First-principles data

trigonal ordered Cd₀.₂₅Zn₀.₇₅S [P3m1, No. 156], (101̄0) in-plane biaxial strain of +1.5%, no out-of-plane cell relaxation | DFT (LDA) | theoretical smallest direct gap: 1.539 eV; vs lab value: Cd0.25Zn0.75S (alloy, P63mc): band gap = 3.2 eV (film, optical absorption)
lead-tin yellow type I (O₄Pb₂Sn) [P4₂/mbc, No. 135], +1.2% biaxial strain parallel to (100) | DFT-PBE | theoretical smallest direct gap: 2.104 eV
In2AlSb3 [P3m1] | DFT (LDA) | theoretical smallest direct gap: 0.219 eV
SnSiO4 [Cmmm], on the lattice of GeSiO4 | DFT-PBE | theoretical smallest direct gap: 3.547 eV